Calculated properties

We ran DFT (PBEsol) on B4N2PAs in Cm (remark: without LO-TO splitting) and found that its highest zone-center phonon frequency is 960 cm-1. When Ge1 Mn1 Ta1 V1 in F-43m, No. 216 is calculated with SOGGA (remark: without LO-TO splitting), the highest zone-center phonon frequency is 246 cm-1. When ordered In0.6Al0.4P0.2Sb0.8 in Cm, No. 8 is calculated with PET-OMat-S+D3(BJ) (machine-learned potential) (remark: without LO-TO splitting), the highest zone-center phonon frequency is 398 cm-1. When MgZrAg in P4/nmm is calculated with hybrid DFT (HSE06) (remark: without LO-TO splitting), the highest zone-center phonon frequency is 236 cm-1. When In8NAs4Sb3 in R3m is calculated with PET-OMat-S (machine-learned potential) (remark: without LO-TO splitting), the highest zone-center phonon frequency is 463 cm-1. When C4H3BrN2 in P2_1/c, No. 14 is calculated with PET-OMat-S+D3(BJ) (machine-learned potential) (remark: without LO-TO splitting), the highest zone-center phonon frequency is 3126 cm-1. We ran rev-vdW-DF2 on ordered GaTe0.5Se0.5 in P6_3mc, No. 186 (remark: without LO-TO splitting) and found that its highest zone-center phonon frequency is 285 cm-1. When L10 NiFe in P4/mmm is calculated with MEAM (force field) (remark: without LO-TO splitting), the highest zone-center phonon frequency is 263 cm-1. We ran MACE-MPA-0 (machine-learned potential) on Pt1 Rh6 Zn1 in Cmmm, No. 65 (remark: without LO-TO splitting) and found that its highest zone-center phonon frequency is 221 cm-1. We ran PET-OMat-S (machine-learned potential) on Co2 Ga2 Sn1 in P-3m1, No. 164 (remark: without LO-TO splitting) and found that its highest zone-center phonon frequency is 262 cm-1. We ran DFT (PBEsol) on Ag1 Cu1 Na2 Te2 in P-6m2, No. 187 (remark: without LO-TO splitting) and found that its highest zone-center phonon frequency is 186 cm-1. When ordered MgS0.25Te0.75 in P3m1, No. 156 is calculated with GAM (remark: without LO-TO splitting), the highest zone-center phonon frequency is 348 cm-1. When C30H10F6N2O4S2 in P2_1/c, No. 14 is calculated with HSE06+D3(BJ) (remark: without LO-TO splitting), the highest zone-center phonon frequency is 3250 cm-1. When BaGa2GeO6 in R-3 is calculated with SevenNet-l3i5 (machine-learned potential) (remark: without LO-TO splitting), the highest zone-center phonon frequency is 598 cm-1. When BNH2 in P43212 (at 1 GPa) is calculated with rVV10 (remark: without LO-TO splitting), the highest zone-center phonon frequency is 3475 cm-1. In the lab, BNH2 (P43212) at ambient pressure shows a highest zone-centre phonon of 3442 cm⁻¹ (105 K, ATR infrared spectroscopy). We ran MACE-MPA-0 (machine-learned potential) on Au1 Co1 Ni8 V2 in P-4m2, No. 115 (remark: without LO-TO splitting) and found that its highest zone-center phonon frequency is 410 cm-1. We ran DFT (PBEsol) on Cd2Be4Se3Te3 in P3m1 (remark: without LO-TO splitting) and found that its highest zone-center phonon frequency is 544 cm-1. We ran MACE-MPA-0 (machine-learned potential) on Al1 Mg2 Ti1 in P4/mmm, No. 123 (remark: without LO-TO splitting) and found that its highest zone-center phonon frequency is 301 cm-1. We ran SevenNet-0+D3(BJ) (machine-learned potential) on Cs2BaZn2Te4 in C2/m (remark: without LO-TO splitting) and found that its highest zone-center phonon frequency is 164 cm-1. When Rb2 S4 Sb1 Sc1 in P2/m, No. 10 is calculated with SevenNet-0 (machine-learned potential) (remark: without LO-TO splitting), the highest zone-center phonon frequency is 247 cm-1. We ran r2SCAN+D3(BJ) on ordered MoSSe0.5Te0.5 in P3m1, No. 156 (remark: without LO-TO splitting) and found that its highest zone-center phonon frequency is 435 cm-1. We ran DFT (r2SCAN) on Pd1 Sc1 Sn2 in P4/nmm, No. 129 (remark: without LO-TO splitting) and found that its highest zone-center phonon frequency is 207 cm-1. We ran MACE-MPA-0+D3(BJ) (machine-learned potential) on trigonal Se in P3121 (remark: without LO-TO splitting) and found that its highest zone-center phonon frequency is 206 cm-1. In the lab, it shows a highest zone-centre phonon of 237 cm⁻¹ (trigonal, A1 Raman). We ran DFT (LDA) on Co1 Mn1 Pt1 V1 in Pmmm, No. 47 (remark: without LO-TO splitting) and found that its highest zone-center phonon frequency is 265 cm-1.